Simulation summary

- CrO3 (chromium oxide) in Ama2, no. 40: r2SCAN+D3(BJ) unit-cell edge length a 5.722 Å, cell parameter along the b axis 8.299 Å, lattice constant c 4.691 Å, mass per unit volume 2.981 g/cm³, longest Cr–X distance (X = first-shell neighbor) 1.751 Å [measured: a = 5.74 Å (oC16, on the paper's own axes), density = 2.74 g/cm³]
- Co3NiSi8 (cobalt nickel silicide) in C2/m, no. 12, -0.5% uniaxial strain along [010]: GFN1-xTB (tight binding) energy difference ΔE with respect to the unstrained lattice 0.110 meV atom⁻¹, stress along the uniaxial loading direction (positive for tension) -0.543 GPa
- GdMn6Sn6 intermetallic in P6/mmm, no. 191: PBE+U largest atomic spin magnetic moment 7.090 Bohr magnetons [measured: ordered moment = 6.5 μB (for Gd, quoted experimental value)]
- Cu3Mn intermetallic in Pmmm, no. 47: r2SCAN (remark: not the ground state; doubtful: it includes the strain energy of another functional's geometry) formation energy from the elements 0.0 eV per atom
- RuNi3Si4 in Pm: PBE mass per unit volume 6.412 g/cm³, average nearest-neighbor distance ⟨dNN⟩ 2.324 Å, unit-cell edge length a 5.445 Å, cell parameter along the b axis 3.072 Å, lattice constant c 6.030 Å, lattice angle β of the conventional cell 90.13 deg
- ordered Ge0.5Si0.5O2 in P-6m2, no. 187: PBE0 calculated band gap Eg 7.0 eV
- In2GaAsSb2 in P3m1, no. 156, +2% uniaxial strain along [1-100]: PBE average volume per atom 32 Å^3/atom
- Mo2Mn4Fe11C5 (molybdenum manganese iron carbide) in C2/m, no. 12: PBE net magnetic moment μ 1.1 μB per atom
- rhombohedral WS2, +2% uniaxial strain along [0001], other dimensions held: PBE+D3(BJ) me* 0.54 m0
- WMoO6 in Cmm2, +1.5% uniaxial strain along [001]: PBE average volume per atom 14 Å^3/atom
- HInO2 in Pmn21, -1.2% biaxial strain in the (001) plane: PBE calculated band gap Eg 1.9 eV [measured: HInO2 (Pmn21): optical gap = 3.7 eV (at an unstated temperature, by diffuse reflectance, on a powder)]
- ordered Hf0.5Zr0.5Ge in Cmmm, no. 65, at 5 GPa: MACE-MPA-0 (machine-learned potential) average volume per atom 18 Å^3/atom
- YSi2TaO8 in I-4m2, no. 119: HSE06@PBE calculated minimum direct energy gap 5.711 eV
- Ga4P3As in I-42m: PET-OMAD-S (machine-learned potential) average volume per atom 21 Å^3/atom
- NaBa3N in P63/mmc: PBEsol average volume per atom 41 Å^3/atom
- Na3BN2 in P21/c, no. 14, -0.8% biaxial strain in the (100) plane: HSE06@PBE calculated band gap Eg 2.9 eV
- layered hexagonal AlN in P63/mmc, started as P63/mmc: PET-OMat-S (machine-learned potential) average volume per atom 10 Å^3/atom [measured: AlN (P63mc): volume = 10.43 Å³/atom (diffraction)]
- La5Sb3 (lanthanum antimonide) in P63/mcm, no. 193: PBE (remark: doubtful: it includes the strain energy of another functional's geometry) formation energy from the elements -1.0 eV per atom [measured: formation enthalpy = -853.7 kJ/mol (300 K, direct-reaction isoperibol calorimetry)]
- FeB (iron boride) in Pnma, no. 62, +1% uniaxial strain along [001]: PBEsol D(E) averaged from about 0.2 eV below to about 0.2 eV above EF 0.801 states/eV per atom, spin polarization ratio near the Fermi energy -77.07 %, largest atomic spin magnetic moment 1.163 Bohr magnetons, energy difference ΔE with respect to the unstrained lattice 1.018 meV atom⁻¹, stress along the uniaxial loading direction (positive for tension) 4.004 GPa [measured: unstrained FeB (Pnma): ordered moment = 1.1 μB (for Fe, 4 K, magnetisation)]
- InGaAlP3 (indium gallium aluminum phosphide) in P3m1, no. 156: LDA average volume per atom 21 Å^3/atom
- LiNiAl2 intermetallic in Fm-3m, no. 225: PBEsol mass per unit volume 4.006 g/cm³, average nearest-neighbor distance ⟨dNN⟩ 2.525 Å, unit-cell edge length a 5.831 Å, average distance from the Ni site to its 8 nearest neighbors 2.525 Å
- FePd6Au intermetallic in P4/mmm, no. 123: PBE D(E) averaged from about 0.2 eV below to about 0.2 eV above EF 0.978 states/eV per atom, spin polarization ratio near the Fermi energy -33.50 %, largest atomic spin magnetic moment 3.295 Bohr magnetons
- Al3NPAs in P3m1, +2% biaxial strain in the (0001) plane, other dimensions held: PBEsol0 calculated minimum direct energy gap 0.362 eV
- Cu2InScO4 (copper indium scandium oxide) in P-3m1, no. 164: MACE-MPA-0 (machine-learned potential) (remark: without LO-TO splitting) highest-frequency Γ mode without LO–TO splitting 679 cm⁻¹
- ordered PbS0.25Se0.25Te0.5 in Pm, no. 6, at 0.5 GPa: HSE06 calculated minimum direct energy gap 1.179 eV
- ordered CdS0.5Se0.5 in P3m1, no. 156, P3m1 order with 17% unlike pairs: RPBE+D3 (remark: doubtful: it includes the strain energy of another functional's geometry) relative energy vs. the P3m1 ordering with 33% heteroatomic pairs -0.650 meV atom⁻¹
- BN in P-6m2, no. 187: GW (G0W0@PBEsol) calculated minimum direct energy gap 6.180 eV [measured: BN (hexagonal (h-BN), P63/mmc): smallest direct gap = 6.45 eV (film, doped, 300 K, photocurrent excitation spectroscopy)]
- ordered Cs1.5K0.5AgBi in Pm, no. 6: PET-OMat-S (machine-learned potential) formation energy from the elements -0.3 eV per atom
- Pb7SSe3Te3 in Cm, no. 8, +3% shear strain between [100] and [010]: r2SCAN (remark: doubtful: the cells may differ in a second way, such as a distortion that only some of them made, so their differences needn't come from the stated change) energy difference ΔE with respect to the unstrained lattice -1.481 meV atom⁻¹, shearing stress (τ) 0.330 GPa
- BaNi2GePb in I4mm: WC D(E) averaged from about 0.2 eV below to about 0.2 eV above EF 0.683 states/eV per atom
- cubic CsGeBr3 in Pm-3m: PBEsol calculated minimum direct energy gap 0.379 eV
- CrNbVN3 (chromium niobium vanadium nitride) in P-62c, no. 190: PBEsol D(E) averaged from about 0.4 eV below to about 0.4 eV above EF 0.432 states/eV per atom, spin polarization ratio near the Fermi energy 49.70 %, largest atomic spin magnetic moment 1.140 Bohr magnetons